First-principles data

GaZn2Sr (Amm2, No. 38) | r2SCAN | absorption of a small sphere in water (400 to 700 nm) 15 μm²/μm³ | absorption of a small sphere in water (700 to 1350 nm) 6.2 μm²/μm³
ZrHfSc2N4 (P2/m, No. 10) | HSE06 | theoretical band gap 0.00 eV
potassium magnesium carbonate (R-3m, No. 166) | r2SCAN | gap slope with pressure -3.2 meV/GPa | theoretical gap slope with log volume 0.18 eV | theoretical least direct gap slope with log volume 0.18 eV | hydrostatic bulk modulus 55.1 GPa; vs measured: bulk modulus = 57 GPa (single crystal, synchrotron single-crystal XRD in a diamond-anvil cell)
AgPd5S (P4/mmm, No. 123) | r2SCAN | nearest neighbours (Pd–S) 2.44 Å | nearest neighbours (Pd–Ag) 2.79 Å
Ga4In3AuBa2 (P-4m2, No. 115) | r2SCAN | colour CIELAB (L*) 81 | colour CIELAB (a*) 0.00 | colour CIELAB (b*) 2 | colour CIELAB (C*) 2
BiHSe2O6 (Cc, No. 9) | r2SCAN+rVV10 | hole density of states mass 7.6 m_e | effective density of valence states at 300 K 5.3e+20 per cm³ | distance to the next valence band 0.21 eV
TiHf2Ba3O9 (P-3m1, No. 164) | r2SCAN | formation energy -3.57 eV per atom
Ni2Rh2Ir5 (C2/m) | r2SCAN | plasma frequency 3.47 eV | rms Fermi velocity 2.42 ×10⁵ m/s | resistivity times mean free path 11.0 ×10⁻¹⁶ Ω m² | lowest plasma frequency 3.00 eV | highest plasma frequency 3.79 eV | resistivity times mean free path along best axis 9.21 ×10⁻¹⁶ Ω m²
CuPtRuHf (Pmmm, No. 47) | r2SCAN | mean Bader basin volume (Hf) 11.8 Å³ | mean Bader basin volume (Ru) 16.8 Å³ | mean Bader basin volume (Pt) 19.4 Å³ | mean Bader basin volume (Cu) 11.8 Å³
Ti2Rh3Ge (Cmmm) | r2SCAN | unscreened plasma energy of free electrons 4.29 eV | least unscreened plasma energy over polarisations 2.54 eV | lowest plasmon 14.56 eV | sunlight absorbed by an opaque piece 44 % | daylight through a 10 nm film 17 % | width of hyperbolic range 0.00 eV
iron orthoniobate (Pna2_1, No. 33) | r2SCAN+U | energy above hull 20 meV/atom | density 5.37 g/cm³
Al2Ir2Co2MnHf (P-4m2, No. 115) | r2SCAN | nearest neighbours (Co–Al) 2.57 Å | nearest neighbours (Mn–Co) 2.57 Å | nearest neighbours (Ir–Al) 2.58 Å | nearest neighbours (Mn–Ir) 2.58 Å | nearest neighbours (Hf–Ir) 2.65 Å
α-AgI3O8 | HSE06 | theoretical least direct gap 3.76 eV | theoretical band gap with spin-orbit coupling 3.50 eV | theoretical least direct gap with spin-orbit coupling 3.56 eV
C22H26CdN8O6 (P-1, No. 2) | r2SCAN+rVV10 | bulk over shear modulus 3.13 | longitudinal sound speed 3.76 km/s | transverse sound speed 1.78 km/s | mean sound speed 2.00 km/s | Debye temperature 287 K | minimum lattice thermal conductivity 0.94 W/(m K)
Ni6Sc5Y (Cmmm, No. 65) | r2SCAN | formation energy -0.43 eV per atom
Ni4Hf3Ge4 (Immm, No. 71) | r2SCAN | elastic constant (C11) 301 GPa | elastic constant (C12) 123 GPa | elastic constant (C13) 103 GPa | elastic constant (C22) 278 GPa | elastic constant (C23) 101 GPa | elastic constant (C33) 329 GPa
CuLa2Ge (P2_1/m, No. 11) | r2SCAN | nearest neighbours (Cu–Ge) 2.60 Å | nearest neighbours (La–Cu) 3.11 Å
Cr2TlCl6 (P2_1/m, No. 11) | r2SCAN+U+rVV10 | states at the Fermi level per eV per atom of its element (Tl 6s) 0.020 | states at the Fermi level per eV per atom of its element (Tl 6p) 0.057 | states at the Fermi level per eV per atom of its element (Cr 3d) 0.82 | states at the Fermi level per eV per atom of its element (Cl 3p) 0.13
KCs2IF8 (I-4m2, No. 119) | r2SCAN | energy above hull 65 meV/atom | cohesive energy 3.18 eV/atom | density 4.02 g/cm³ | formation energy with spin-orbit coupling -2.293 eV/atom
Ca5Po4Se (Immm) | r2SCAN+rVV10 | mean Bader charge (Ca) 1.46 e | mean Bader charge (Po) -1.44 e | mean Bader charge (Se) -1.54 e
K8I3BrCl4 (R-3m, No. 166) | r2SCAN+rVV10 | electron mass (in the ab plane) 0.43 m_e | electron mass (along c) 0.39 m_e
RhNiCa (Imma, No. 74) | r2SCAN | formation energy -0.33 eV per atom
Ba3P3O10Br (P2_12_12_1, No. 19) | r2SCAN | nearest neighbours (P–O) 1.50 Å | nearest neighbours (Ba–O) 2.67 Å | nearest neighbours (Ba–Br) 3.21 Å
barium diselenide (C2/c, No. 15) | r2SCAN+rVV10 | electron density of states mass 0.81 m_e | effective density of conduction states at 300 K 1.8e+19 per cm³ | distance to the next conduction band 0.16 eV | hole mass 1.6 m_e | hole density of states mass 3.9 m_e | effective density of valence states at 300 K 1.9e+20 per cm³